rocksalt AgBr (Fm-3m, no. 225) by GFN1-xTB (tight binding) (remark: without LO-TO splitting) → highest phonon wavenumber at q = 0 (without LO–TO splitting) 65 cm⁻¹ [experiment: highest zone-centre phonon 85 cm⁻¹ (25 K, far-infrared reflection)]
ScGaGeSiO7 (P1, no. 1), -3% biaxial strain parallel to (001) by DFT-r2SCAN → harmonic mean of the directional hole effective masses 1.530 m_0, strain energy 16.23 meV/atom, average of the two in-plane principal stresses (tension taken as positive) -7.904 GPa